Crystal & Space group & System & Theory & Remark & Calculated direct gap Eg,dir [eV] & measured \\
\hline
Cs2CeCl6 & P-3m1, trigonal & (0001) surface plane, 18.0 Å slab & HSE06 & - & 3.393 & - \\
MgSn7O8 & Amm2, orthorhombic & nanosheet, 1 ML & rev-vdW-DF2 & - & 2.573 & - \\
CaMgTaN3 & P2_1/m, monoclinic & (100) surface plane, 11.5 Å slab & HSE06 & - & 1.262 & - \\
CdZn2Te3 & Imm2, orthorhombic & - & vdW-DF2 & - & 0.666 & - \\
TiO2 & - & (001)-oriented slab, thickness of about 7 Å, with substitution of the outermost Ti by V & PBEsol & - & 0.449 & - \\
ordered Mg0.2Hg0.8Te & R3m, rhombohedral & (010) surface plane, 4.6 Å slab & PBEsol & - & 1.530 & - \\
ordered CdS0.2Se0.8 & I-4m2, tetragonal & (100) surface plane, 8.5 Å slab & HISS & - & 2.631 & - \\
YAgS2 & C2, monoclinic & (100) surface plane, 13.3 Å slab & HISS & - & 3.044 & - \\
RhTeBr & P3m1, trigonal & nanosheet, 1 ML & HSE06+D3(BJ) & - & 2.699 & - \\
GaS & Pnnm, orthorhombic & (001) surface plane, 10.9 Å slab & r2SCAN & - & 1.846 & bulk GaS (P63/mmc): smallest direct gap 2.92 eV (modulated reflectance at room temperature) \\
Ga4AlN3P2 & C2, monoclinic & (100) surface plane, 11.5 Å slab & r2SCAN & - & 0.703 & - \\
Fr2ThI6 & P-3m1, trigonal & (10-10) surface plane, 21.8 Å slab & HSE06 & - & 4.166 & - \\
ordered Zr0.5Ti0.5O2 & I4_1md, tetragonal & - & BLYP & - & 2.547 & Zr0.5Ti0.5O2 (alloy, Pbcn): band gap 3.65 eV (diffuse reflectance at room temperature) \\
Rb2CdO2 & Pbcn, orthorhombic & (001) surface plane, 9.4 Å slab & HSEsol & - & 2.441 & - \\
MgBe2S3 & Cc, monoclinic & - & WC & - & 3.390 & - \\
FrRb2TaTe4 & I-42m, tetragonal & (001) surface plane, 9.2 Å slab & PBEsol & - & 1.413 & - \\
CsHgBrI2 & P2_1/m, monoclinic & - & PBEsol & - & 2.038 & - \\
CaMgS2 & Cmcm, orthorhombic & (001) surface plane, 16.4 Å slab & HISS & - & 4.769 & - \\
ZnO & Pnma, orthorhombic & (100) surface plane, 19.8 Å slab & LDA & - & 0.887 & bulk ZnO (P63mc): band gap 3.25 eV \\
Mg2Pb3S3Se2 & R3m, rhombohedral & (11-20) surface plane, 8.1 Å slab & HSE06 & doubtful: the cells may differ in a second way, such as a distortion that only some of them made, so their differences needn't come from the stated change & 2.553 & - \\
SnGe4C & Cm, monoclinic & (010) surface plane, 3.8 Å slab & PBEsol & - & 0.868 & - \\
HfSe2 & R-3m, rhombohedral & nanosheet, 2 monolayers & HSE06+D3 & - & 2.247 & bulk HfSe2 (1T, P-3m1): smallest direct gap 2.02 eV (reflectivity) \\
Y2CS & P6_3/mmc, hexagonal & (11-20) surface plane, 3.7 Å slab & HSE06 & - & 1.682 & - \\
In2B2As3Sb & Cm, monoclinic & (010) surface plane, 3.7 Å slab & HSE06 & - & 1.929 & - \\